| Crystal | Space group | System | measured | Functional | Remark | Result |
|---|---|---|---|---|---|---|
| palladium(II) selenide | P6$_3$/mmc, hexagonal | (11$\bar{2}$0) slab, film 5.7 angstroms in thickness | - | GGA-PBEsol | - | WF 4.97 eV |
| HfZrTi$_2$O$_8$ | Imm2, orthorhombic | - | - | GGA-PBE | - | mean bond length at the Hf site for 6-fold coordination 2.083 Å |
| BaMoS$_4$ | I4$_1$/a, tetragonal | (001) slab, film 8.1 angstroms in thickness | - | GGA-PBEsol | - | ionization potential (IP) 5.71 eV |
| InGaN$_2$ | P3m1, trigonal | Sn dopant on a Ga site, 1-in-9 replacement | - | MACE-MPA-0 (machine-learned potential) | - | energy of substitution 1.27 eV |
| Ru2TaNbO8 | Immm | - | - | MACE-MPA-0 (machine-learned potential) | - | formation energy -1.98 eV atom⁻¹ |
| magnesium metagermanate | C2/m, monoclinic | neutral Mg vacancy, vs. pure elements, 30 atoms/cell | - | MACE-MPA-0 (machine-learned potential) | - | E$_f$ 9.00 eV |
| brookite TiO2 | Pbca | - | volume 10.72 Å³/atom (diffraction) | GGA-PBE | - | mean atomic volume 11.0 Å^3/atom |
| rock-salt magnesium oxide | - | - | band gap 7.7 eV (direct, optical) | HSEsol | - | computed bandgap energy 6.07 eV |
| AgCuIn$_4$ | I422, tetragonal | neutral Ag vacancy, vs. pure elements, 24 atoms/cell | - | PET-OMAD-S (machine-learned potential) | - | E$_f$ 0.38 eV |
| zinc-blende indium antimonide | - | (110) slab, film 9.4 angstroms in thickness | ionisation energy 4.77 eV (single crystal, (110) face, photoelectric threshold) | GGA-PBE | - | ionization potential (IP) 4.57 eV |
| AgCdSb | F$\bar{4}$3m, cubic | S dopant on a Sb site, 1-in-8 replacement | - | PET-MAD-S 1.6 (machine-learned potential) | - | energy of substitution -0.16 eV |
| In2PSb | R3m | neutral P-on-Sb antisite, 28-atom cell | - | SCAN | doubtful | electronic DOS in a window of about ±0.4 eV centered on the Fermi energy 0.034 states/eV per atom |
| Al$_3$Sn | I4/mmm, tetragonal | neutral Al vacancy (site 1 of 2), supercell of 32 atoms, under aluminum-rich conditions | - | PBE+D3(BJ) | doubtful: it includes the strain energy of another functional's geometry | E$_f$ -0.05 eV |
| InGa$_3$Se$_2$S$_2$ | Pm, monoclinic | two-dimensional crystal, 2 ML | - | PBE+D3(BJ) | - | mean nearest-neighbour distance 2.421 Å; thickness d from the bottommost to the topmost atom 13.26 Å; average interlayer distance d 7.991 Å |
| CrZrO$_3$ | Pnma, orthorhombic | - | - | LAK | not the ground state | maximum local spin moment 3.669 Bohr magnetons |
| defect chalcopyrite cadmium gallium selenide | - | neutral Ga vacancy (site 1 of 2), calculated in a cell of 35 atoms | - | PBEsol+D3 | doubtful | total spin moment per cell 1 Bohr magnetons |
| 1T-niobium disulfide | - | two-dimensional crystal, 1L nanosheet | - | optB88-vdW | - | electronic DOS in a window of about ±0.2 eV centered on the Fermi energy 0.614 states/eV per atom |
| VPtSi | F-43m | - | - | r²SCAN | - | electronic DOS in a window of about ±0.4 eV centered on the Fermi energy 0.667 states/eV per atom; near-E$_F$ spin polarization 99.17 %; maximum local spin moment 1.118 Bohr magnetons |
| gallium nitride | - | two-dimensional crystal | - | vdW-DF-cx | - | ionization potential (IP) 5.36 eV |
| Ga5AlAs6 | P2 | - | - | GGA-PBE | - | cell length a 5.768 Å; b lattice parameter 5.768 Å; unit cell dimension c 9.094 Å |
| Hf$_2$SnS$_6$ | P$\bar{3}$m1, trigonal | neutral S vacancy (site 1 of 3), calculated in a cell of 36 atoms | - | r2SCAN+D3(BJ) | doubtful: the moment doesn't fit the electron count, so bands are partly filled on this k-mesh | total spin moment per cell 1.154 Bohr magnetons; maximum local spin moment 0.157 Bohr magnetons |
| Hf$_3$W$_3$C$_5$N | P31m, trigonal | - | - | r²SCAN | - | electronic DOS in a window of about ±0.4 eV centered on the Fermi energy 0.470 states/eV per atom; enthalpy of mixing ΔH$_{mix}$ from the P$\bar{6}$m2 end members HfWN$_2$ and HfWC$_2$ -31.34 meV atom⁻¹ |
| LaScAl$_2$O$_6$ | Imm2, orthorhombic | Ge dopant on an Al site, 1-in-8 replacement | - | GGA-PBEsol | - | computed widest gap in the density of states around E$_F$ 3.862 eV; computed electronic gap between occupied and empty levels 0.000 eV |
| GaAl$_2$P$_3$ | Imm2, orthorhombic | (010) slab, film 17.4 angstroms in thickness | - | GGA-PBEsol | - | electron affinity (EA) 4.50 eV |